First-principles data

crystal  symmetry  case  method  remark  result  experimental value
TmBi2O4I  P4/mmm  -  GGA-PBE  -  bulk modulus 66 GPa  -
Li2CrO3  Fddd  -  HSE  -  volume 8 Å³/atom  -
lead tetrafluoride  I41/amd  -  r2SCAN+rVV10  -  formation energy -2.1 eV/atom  PbF4 (I4/mmm): formation enthalpy = -225.1 kcal/mol (single crystal, 298 K)
NaCrF3  Pnma  -  r²SCAN  -  density 3.47 g/cm³; energy above competing phases 84 meV/atom; cohesive energy 4.25 eV/atom  -
InVF3  R-3  -  r2SCAN+U  -  volume 18 Å³/atom  -
CsFeO2  P212121  transition: Néel  r2SCAN+U fit to orders  -  Curie-Weiss temperature by the fit to orders -1490 K; magnon bandwidth by the fit to orders 142 meV; magnon speed by the fit to orders 46.8 km/s  -
NaTl2LaF6  C2/c  -  r2SCAN+rVV10  -  magnetic moment 0.0 μB/atom  -
molybdenum monoboride  Pnma  -  r²SCAN  -  volume 10 Å³/atom  MoB (I41/amd): volume = 10.23 Å³/atom (diffraction)
ordered Mg0.5Hg0.5Br  P-3m1  -  r2SCAN+rVV10  -  volume 29 Å³/atom  -
Nd3Pd3Bi4  P-4m2  -  r²SCAN  -  density 9.93 g/cm³; energy above competing phases 101 meV/atom; states at Fermi level 0.31 per eV per atom  -
AlV(BO3)2  R-3  -  GGA-PBE  -  formation energy -2.5 eV/atom  -
antifluorite K2O  Fm-3m  -  DD-r2SCANH  -  excess of the least direct gap over the band gap by DD-r2SCANH 0.52 eV  -
FrFeMo2O8  Pnma  -  r2SCAN+U  the magnetic order is undecided  magnetic moment 0.0 μB/atom  -
LiAl2RuO6  R3  -  r²SCAN  -  bulk modulus 191 GPa  -
Ho2Tl  P63/mmc  -  GGA-PBE  4f moments left out  magnetic moment 0.1 μB/atom  -
Mn2Th4P3N4  I4/mmm  -  r²SCAN  -  density 8.00 g/cm³; cohesive energy 6.11 eV/atom; states at Fermi level 0.34 per eV per atom  -
Cs2CaCoO4  P21/m  -  r2SCAN+U  -  formation energy -1.9 eV/atom  -
Na2SnS3  P21  -  r²SCAN  -  density 3.07 g/cm³; cohesive energy 3.34 eV/atom  Na2SnS3 (α (low-temperature), monoclinic, C2/c): density = 3.39 g/cm³ (experimental density)
HgPt(CN)2  Pmn21  -  r2SCAN, on the structure from r2SCAN+rVV10, of the electrons alone, at long wavelengths  -  refractive index in r2SCAN 2.673; birefringence in r2SCAN 0.878  -
LiHg2Br5  Cm  -  r2SCAN+rVV10  -  calculated band gap 2.4 eV  -
Li2MnVO4  P2/m  -  r2SCAN+U  -  volume 9 Å³/atom  -
Li4Ba3N  P63/m  -  r²SCAN  -  density 2.65 g/cm³; cohesive energy 2.31 eV/atom; states at Fermi level 0.638 per eV per atom  -
LiRuO3  R3c  -  HSE  -  largest atomic moment 1.44 μB; magnetisation 0.00 T; lead of parallel spins over the best other order -139 meV per magnetic atom  -
LaNd2Ta3O12  Cmc21  -  r2SCAN+rVV10  4f levels left out  calculated band gap 4.0 eV  -
Al3VO6  P-1  -  r2SCAN+U  -  shear modulus 133 GPa; Young's modulus 338 GPa  -
Li2Nd2CS2  R-3m  -  GGA-PBE  -  formation energy -1.2 eV/atom  -
Na2CoSiO4  Pc  -  GGA-PBE  -  calculated least direct gap 1.21 eV  -
Bi2B3O6(BO3)  C2  -  r2SCAN+rVV10  -  volume 11 Å³/atom  -
NaPd2AlO6  C2/m  -  r2SCAN+rVV10  -  formation energy -1.5 eV/atom  -
Ni12Fe11TiO32  R32  -  r2SCAN+U  the magnetic order is undecided  largest atomic moment 3.93 μB; magnetisation 0.12 T; lead of parallel spins over the best other order -143 meV per magnetic atom  -
alpha-lead difluoride  Pnma  -  HSE  -  calculated band gap 5.6 eV  PbF2 (phase not stated): band gap = 5.8 eV (300 K)
CsRaI3  Cmcm  -  r2SCAN+rVV10  -  calculated band gap 4.2 eV  -